First-principles data

Formula, Symmetry, Theory, Volume [Å³ per atom], expt.
Ca3AlAs3, Pnma, r2SCAN+rVV10, 24.3, -
niobium monoxide (NbO), Pm-3m, r2SCAN, 12.5, volume 12.44 Å³/atom (diffraction)